{"compound": "PbSiN2", "space_group": "P3m1", "method": "r2SCAN+rVV10", "orientationally averaged effective hole mass (harmonic average) [mₑ]": 0.458}
{"compound": "Ti2TaC2Si", "space_group": "P63mc", "system": "+2.25% biaxial strain in the (0001) plane, other dimensions held", "method": "MACE-MPA-0 (machine-learned potential)", "E_strained − E_unstrained [meV/atom]": 18.18, "half-trace of the in-plane stress tensor (compression negative) [GPa]": 9.868}
{"compound": "Pt3Cu5", "space_group": "P-6m2", "method": "SevenNet-0 (machine-learned potential)", "remark": "without LO-TO splitting", "maximum zone-center phonon frequency (no LO-TO splitting) [1/cm]": 257}
{"compound": "Pb2SSe", "space_group": "P4mm", "method": "rVV10", "volume per atom [Å3/atom]": 29}
{"compound": "wurtzite CdTe", "space_group": "P63mc", "method": "DFT-r2SCAN", "remark": "without LO-TO splitting", "maximum zone-center phonon frequency (no LO-TO splitting) [1/cm]": 143, "expt.": "CdTe (F-43m): highest zone-centre phonon 141 cm⁻¹ (Raman scattering)"}
{"compound": "WS3", "space_group": "P4/nmm", "system": "at 4.5 GPa", "method": "PBE+D3(BJ)", "relative volume variation [%]": -12.11}
{"compound": "Cu3AgNb2", "space_group": "P3m1", "method": "SevenNet-0 (machine-learned potential)", "elastic stiffness constant C44 [GPa]": 35.28, "Hill-averaged Poisson ratio": 0.436}
{"compound": "Hf3Ge3Si6N16", "space_group": "P1", "method": "PET-OMat-S+D3(BJ) (machine-learned potential)", "remark": "without LO-TO splitting", "maximum zone-center phonon frequency (no LO-TO splitting) [1/cm]": 995}
{"compound": "AuAgCd2Pb2", "space_group": "F222", "method": "DFT-PBE", "volume per atom [Å3/atom]": 24}
{"compound": "ReMoV2S8", "system": "two-dimensional (2D) nanosheet, uniaxially strained in-plane by +3%, normal to a shortest lattice vector", "method": "DFT-PBE", "density of states N(E) averaged over approximately EF ± 0.2 eV [states/eV per atom]": 0.343, "E_strained − E_unstrained [meV/atom]": 8.007, "σ2D (uniaxial, tensile positive) [N/m]": 3.103}
{"compound": "neodymium oxide chloride (NdOCl)", "space_group": "Cmme", "system": "[100] axis strained uniaxially by -1%", "method": "DFT-PBE", "largest single-site spin moment (m_max) [μ_B]": 2.826, "E_strained − E_unstrained [meV/atom]": 0.736, "uniaxial normal stress (compression negative) [GPa]": -1.170}
{"compound": "HgMgS2", "space_group": "P-4m2", "method": "DFT-PBEsol", "heat of formation [eV atom⁻¹]": -0.8}
{"compound": "SnZn2GeO6", "space_group": "R3", "method": "DFT-PBEsol", "electron effective mass [mₑ]": 0.20}
{"compound": "Cd3Se2Te", "space_group": "Cmc2_1", "system": "-1% (010) biaxial strain", "method": "HSE06@PBE", "calculated smallest direct gap [eV]": 1.009}
{"compound": "RuSi2", "space_group": "Fm-3m", "method": "PET-OMat-S (machine-learned potential)", "volume per atom [Å3/atom]": 15}
{"compound": "strontium nitride chloride (Sr2NCl)", "space_group": "R-3m", "method": "DFT-PBE", "volume per atom [Å3/atom]": 24, "expt.": "volume 22.81 Å³/atom (diffraction)"}
{"compound": "Sn5Cu2Ag5", "space_group": "P3m1", "method": "rev-vdW-DF2", "density of states N(E) averaged over approximately EF ± 0.4 eV [states/eV per atom]": 0.401}
{"compound": "VGe2Sb", "space_group": "R3m", "system": "+1.6% (0001) biaxial strain", "method": "DFT-PBEsol", "a [Å]": 3.690, "c-axis length [Å]": 19.88, "crystallographic density Dx [g/cm3]": 6.757, "average nearest-neighbor distance ⟨dNN⟩ [Å]": 2.583, "shortest bond length from Ge to its first coordination sphere [Å]": 2.531, "longest Ge–neighbour distance in the first coordination sphere [Å]": 3.037}
{"compound": "AlGaO3", "space_group": "R-3", "method": "DFT (LDA)", "calculated smallest direct gap [eV]": 3.860, "expt.": "AlGaO3 (alloy, R-3c): band gap 6.45 eV (film, XPS energy-loss onset)"}
{"compound": "BiCuCa2O4", "space_group": "P4/mmm", "method": "PBE+D3(BJ)", "calculated band gap Eg [eV]": 0.0}
{"compound": "Al4Pt", "space_group": "I4/m", "method": "EAM (force field)", "remark": "without LO-TO splitting", "maximum zone-center phonon frequency (no LO-TO splitting) [1/cm]": 297}
{"compound": "zinc-blende tin monocarbide", "method": "DFT-PBEsol", "volume per atom [Å3/atom]": 16}
{"compound": "GaYScN3", "space_group": "P3m1", "method": "DFT-HSE06", "calculated smallest direct gap [eV]": 2.873}
{"compound": "Mg2Zn2Si4P3N5", "space_group": "P1", "method": "PBE+D4", "calculated smallest direct gap [eV]": 1.954}
{"compound": "ZnSiPBi", "space_group": "R3m", "system": "at p = 2 GPa", "method": "PBEsol+D3(BJ)", "remark": "doubtful: the k-mesh, or the interpolation on it, may be too coarse", "N(EF) [states/eV per atom]": 0.607, "mean Fermi speed [10⁵ m/s]": 5.261}
{"compound": "SnGe6Pb", "space_group": "P3m1", "system": "+1.5% biaxial strain in the (0001) plane", "method": "DFT (LDA)", "remark": "doubtful", "E_strained − E_unstrained [meV/atom]": 4.306}
{"compound": "TiMo2HfO8", "space_group": "P2/m", "system": "[001] axis strained uniaxially by +1.5%", "method": "r2SCAN+D3(BJ)", "magnetic moment [μB/atom]": 0.3}
{"compound": "Mg7V", "space_group": "I4/mmm", "method": "DFT-PBE", "density of states N(E) averaged over approximately EF ± 0.4 eV [states/eV per atom]": 0.528, "largest single-site spin moment (m_max) [μ_B]": 2.496}
{"compound": "MnZnTe2", "space_group": "R3m", "method": "PET-OMat-S (machine-learned potential)", "remark": "not the ground state", "heat of formation [eV atom⁻¹]": -0.3}
{"compound": "Zn3MgSe4", "space_group": "Pm-3m", "method": "DFT-PBE", "GH [GPa]": 33.85, "Hill-averaged Young's modulus [GPa]": 87.00, "elastic stiffness constant C11 [GPa]": 111.5, "elastic stiffness constant C12 [GPa]": 45.44, "elastic stiffness constant C44 [GPa]": 34.40, "Hill-averaged Poisson ratio": 0.285}
{"compound": "PtZrS2Se2", "space_group": "P2/m", "method": "r2SCAN+D3(BJ)-ATM", "orientationally averaged effective hole mass (harmonic average) [mₑ]": 0.590}
{"compound": "ScCo3P2", "space_group": "P6/mmm", "method": "PET-OMat-S (machine-learned potential)", "bulk elastic modulus [GPa]": 180}